Compound & Symmetry & System & Theory & Remark & Result & experiment \\
\hline
M'-YTaO4 & P2/c & N substituting for O (3-fold site), 6.25% N & LDA & - & total spin magnetic moment of the cell 1 Bohr magnetons; largest local spin magnetic moment μ_spin 0.637 Bohr magnetons & - \\
L12 FeNi3 & Pm-3m & (111) surface, 4.0 Å film & GGA-PBE & - & WF 4.70 eV & - \\
zinc-blende ZnS & F-43m & (110) surface, 11.6 Å film & HSE06@PBE & - & calculated bandgap 3.53 eV & bulk ZnS (zinc blende, F-43m): band gap = 3.68 eV (direct, bulk) \\
MgGeTi₂O₆ & #146 & - & r²SCAN & - & atomic volume 11.0 Å³/atom & - \\
beta-Co(110) surface & - & 6.1 Å thick & GGA-PBE & - & density of states within about 0.2 eV of the Fermi energy 1.156 states/eV per atom; degree of spin polarisation around E_F -73.72 %; largest local spin magnetic moment μ_spin 1.857 Bohr magnetons & - \\
HfTi₂ & - & slab cut parallel to the (100) plane, ~7 Å thick ({111} of the parent cubic lattice) & LDA & - & calculated bandgap 0.00 eV & - \\
MgCd2Zn2S5 & R3m & P substituting for S (site 2 of 5), 1 in 20 & LDA & doubtful: the moment doesn't fit the electron count, so bands are partly filled on this k-mesh & total spin magnetic moment of the cell 0.781 Bohr magnetons; largest local spin magnetic moment μ_spin 0.570 Bohr magnetons & - \\
NaAlSi & #129 & (001) biaxial strain, ε_∥ = +0.75% & BLYP & - & density of states within about 0.4 eV of the Fermi energy 0.138 states/eV per atom & - \\
GeBi₂Te₄ & - & neutral missing Bi atom (v(Bi)) (site 1 of 2) in a sheet, supercell of 28 atoms at an in-plane biaxial strain of +1%, chemical potentials of the pure elements & GGA-PBE & doubtful: it includes the strain energy of another functional's geometry & defect formation energy 1.34 eV & - \\
Li₁₅Si₄ & #220 & neutral missing Si atom (v(Si)), Li-rich limit, 38-atom supercell & GGA-PBE & doubtful: it includes the strain energy of another functional's geometry & defect formation energy -0.06 eV & - \\
NiAl₂(100) surface & #12 & 18.9 Å thick & GGA-PBEsol & - & density of states within about 0.2 eV of the Fermi energy 0.419 states/eV per atom & - \\
Ti₂NbN₃(010) surface & #71 & 6.5 Å thick & MACE-MPA-0 (machine-learned potential) & - & E_surf 1.22 J m-2 & - \\
In2SeS & P63mc & - & PBE+D3(BJ) & - & a-axis length 3.945 Å; cell length c 16.42 Å & - \\
PbTe & P63/mmc & - & GGA-PBEsol & - & calculated bandgap 0.00 eV & PbTe (rock salt, Fm-3m): band gap = 0.31 eV (300 K) \\
InTe & C2/m & (010) surface, 6.7 Å film & HSE & doubtful: the step to a band edge, which was taken from another method's bands, may not hold here & calculated bandgap 0.66 eV & bulk InTe (I4/mcm): band gap = 0.22 eV (polycrystal, optical absorption) \\
wilkmanite (Ni3Se4) & C2/m & (001) surface, 10.5 Å film & GGA-PBEsol & - & density of states within about 0.2 eV of the Fermi energy 0.680 states/eV per atom & - \\
NiCuAl3 & P3m1 & Ge substituting for Al (next to 6 Al, 2 Cu and 3 Ni), 1 in 18 & GGA-PBE & doubtful & density of states within about 0.4 eV of the Fermi energy 0.224 states/eV per atom & - \\
hexagonal close-packed Sr(10-10) surface & - & 14.5 Å thick & SevenNet-l3i5 (machine-learned potential) & - & E_surf 0.11 J m-2 & - \\
SiO2 & P1 & B substituting for Si (site 3 of 4), 1 in 8 & GGA-PBE & - & a-axis length 4.825 Å; length of lattice vector b 7.216 Å; cell length c 6.941 Å; ⟨d⟩ from the doped site to its 4 NNs 1.475 Å; per-atom volume change ΔV/V_0 -6.055 % & - \\
Al3As2Sb & I-4m2 & - & GGA-PBEsol & - & bulk elastic modulus 65 GPa & - \\
Mo₂GaC MAX phase & - & - & r²SCAN & - & density of states within about 0.4 eV of the Fermi energy 0.546 states/eV per atom & - \\
ordered Cd₀.₆Zn₀.₄S(010) surface & #8 & 4.0 Å thick & GGA-PBE & - & EA 3.74 eV & - \\
3R-MoS₂ & #160 & two-dimensional crystal, layer count 3 & LDA & doubtful & EA 4.45 eV & MoS2 (P63/mmc): electron affinity = 4 eV \\
L10 AuAg(110) surface & - & 8.2 Å thick & GGA-PBE & - & WF 4.57 eV & - \\
FeB-type TiSi & Pnma & (100) surface, 9.8 Å film & GGA-PBE & - & WF 3.00 eV & - \\
ordered TiS₁.₅Se₀.₅ & #156 & neutral missing Se atom (v(Se)), supercell size: 24 atoms, reference: pure elements & r²SCAN & doubtful: it includes the strain energy of another functional's geometry & defect formation energy 2.56 eV & - \\
ordered ReS₁.₂₅Se₀.₇₅ & #6 & - & PBE+D3(BJ) & - & calculated bandgap 0.00 eV & - \\
Pb2ZrTiO6 & Amm2 & (010) surface, 12.0 Å film & LDA & - & IP 5.46 eV & - \\
α-FeF₃ & - & O substitutional on F (O(F)), 1 in every 24 substituted & GGA-PBEsol & not the ground state; doubtful: the cells may be in different spin or electronic states, so their differences needn't come from the stated change & substitutional energy 2.33 eV & - \\
CaMg2I6 & C2/m & sheet, 2 layers & MACE-MPA-0+D3(BJ) (machine-learned potential) & - & cleavage energy E_cl 0.21 J m-2 & - \\
Ge3Sn2SiN8 & Pm & - & LDA & doubtful: it includes the strain energy of another functional's geometry & energy of mixing ΔE_mix (reference states: Ge₃Si₃N₈ and Ge₃Sn₃N₈, both in space group Pm) 13.88 meV atom⁻¹ & - \\
K₂WBrCl₅ & #107 & - & r²SCAN & - & ΔH_f -1.48 eV/atom & - \\